compound  symmetry  case  functional  remark  result  observed
Sr2MgBi2  Cmc21  (100) surface, 7.3 Å film  DFT-PBEsol  -  CBM depth below vacuum 3.7 eV  -
EuCd2Sb2  P-3m1  neutral Cd-on-Eu antisite, 30-atom cell, from the pure elements  SevenNet-l3i5 (machine-learned potential)  -  E_f 2.4 eV  -
(0001)-oriented Mn surface  P6₃/mmc  15.9 Å film  DFT-PBEsol  -  work function Φ 5.2 eV  Mn (I-43m): work function = 4.1 eV (photoelectric)
Y-Zr-In compound YZr₅In₆  Immm  (001) slab, 6.7 Å film  optPBE-vdW  -  mean density of states in a window of roughly ±0.2 eV centred on EF 1.342 states/eV per atom  -
CaCu2Si  R-3m  -  SCAN+rVV10  doubtful: it includes the strain energy of another functional's geometry  ΔEf -0.3 eV per atom  -
BiIn3Se6  P21/m  (010) surface, 4.1 Å film  r²SCAN+rVV10  -  γ_surf 0.3 J/m2  -
ScTeSe  Cmcm  (010) surface, 7.2 Å film  SOGGA  doubtful: it includes the strain energy of another functional's geometry  γ_surf 0.7 J/m2  -
indium gallium aluminum phosphide In₃GaAl₃P₇  Imm2  hafnium-on-indium substitution (site 1 of 3), 1 in 6  r²SCAN+rVV10  doubtful  total spin moment ms of the cell 0.167 μB; max. atomic spin moment ms 0.063 μB  -
GaAlBAs₂P  C2  -  DFT-HSE06  -  calculated E_gap 1.3 eV  -
ordered Hf₂.₅Zr₀.₅Co₂  P4/mmm  manganese-on-cobalt substitution (14-fold site), 1 in 16  DFT-r2SCAN  -  mean density of states in a window of roughly ±0.4 eV centred on EF 0.605 states/eV per atom; spin polarization near the Fermi level 29.67 %; max. atomic spin moment ms 1.316 μB  -
VMo3Ga2C2  P3m1  neutral Ga-on-V antisite, 32-atom cell  DFT-r2SCAN  -  mean density of states in a window of roughly ±0.4 eV centred on EF 0.539 states/eV per atom  -
titanium molybdenum germanide TiMo₂Ge₆  C222  aluminum-on-germanium substitution (next to 5 Ge, 2 Mo and 3 Ti), 1 in 24  DFT-PBEsol  -  substitution energy E_sub -0.3 eV  -
Sb₂SSeI₂  Pm  2D slab, 3 layers  r²SCAN+D3(BJ)  -  hole effective mass mh* harmonically averaged over directions 0.979 m0  -
manganese telluride MnTe₂  P-3m1  aluminum-on-manganese substitution, 1 in 9  r²SCAN+rVV10  -  substitution energy E_sub 0.4 eV  -
Ca-Cu-Ga compound Ca₂Cu₂Ga  -  thin (100)-oriented layer, about 8 Å thick, with Mg for the outermost Ca  DFT-PBEsol  -  mean density of states in a window of roughly ±0.2 eV centred on EF 0.484 states/eV per atom  -
TiTa2Ru4Al  R-3m  (11-20) surface, 4.3 Å film  WC  -  work function Φ 4.3 eV  -
ordered SnS₁.₂Se₀.₈  P-3m1  neutral selenium vacancy (site 2 of 2), 45-atom cell  HISS  -  calculated largest gap near EF 1.013 eV; calculated E_gap (HOMO-LUMO) 1.013 eV  undoped SnS1.2Se0.8 (alloy, P-3m1): band gap = 1.71 eV (300 K, piezoreflectance)
Ba₂N₂At  P-1  europium-on-barium substitution, 1 in 12  DFT-r2SCAN  -  mean density of states in a window of roughly ±0.4 eV centred on EF 0.381 states/eV per atom; spin polarization near the Fermi level 22.73 %; total spin moment ms of the cell 5.398 μB; max. atomic spin moment ms 6.397 μB  -
YPd6Ga4  P-6m2  neutral Ga vacancy (9-fold site), 33-atom cell  AM05  -  mean density of states in a window of roughly ±0.4 eV centred on EF 0.406 states/eV per atom  -
(100)-oriented Ga₃P₂As surface  C2/m  11.8 Å film  OFR2  -  VBM depth below vacuum 4.7 eV  -
Pd-Pt-Bi compound PdPtBi₂  P-3m1  -  DFT-PBEsol  -  mean density of states in a window of roughly ±0.4 eV centred on EF 0.471 states/eV per atom  -
CuFeBr3I  P1  S substituting for Br (site 2 of 3), 1 in 12  r²SCAN+rVV10  doubtful: it includes the strain energy of another functional's geometry  substitution energy E_sub 1.4 eV  -
potassium hafnium hydride K₂HfH₆  P-62m  -  DFT (LDA)  -  electron band mass 1.12 m0  -
ordered Ta₀.₅Nb₁.₅Ru  Amm2  -  DFT-HSE06  -  calculated E_gap 0.0 eV  -
ordered Ba₀.₅Ca₁.₅ZnNSb  Pm  -  optB88-vdW  doubtful: the gap is so narrow that the bands may be inverted  hole effective mass mh* harmonically averaged over directions 0.188 m0  -
rhombohedral perovskite LaCuO₃  -  -  rev-vdW-DF2  -  mean density of states in a window of roughly ±0.4 eV centred on EF 0.246 states/eV per atom  -
trirutile-type NiTa₂O₆  -  iron-on-nickel substitution, 1 in 4  EV93  -  total spin moment ms of the cell 9.999 μB; max. atomic spin moment ms 3.667 μB  -
ordered Cs₂Rb₂Zn₀.₅Hg₀.₅Bi₂  C2/m  -  DFT-HSE06  -  cell volume per atom 55 Å³ per atom  -
Zr2N2Se  P63/mmc  (10-11) surface, 6.1 Å film  r²SCAN+rVV10  -  CBM depth below vacuum 4.9 eV  -
Ti₄CrCN₄  R3m  lead-on-titanium substitution (site 2 of 4), 1 in 16  MS0  doubtful: it includes the strain energy of another functional's geometry  substitution energy E_sub 9.6 eV  -
Ru-Ni-Cu compound RuNi₂Cu₂  R-3m  (10-11) slab, 4.4 Å film  rev-vdW-DF2  doubtful: it includes the strain energy of another functional's geometry  γ_surf 2.4 J/m2  -
ordered HfS₀.₂₅Se₁.₇₅  Pm  niobium-on-hafnium substitution (site 3 of 4), 1 in 8  HSE06+D3(BJ)  -  calculated E_gap (HOMO-LUMO) 0.000 eV  -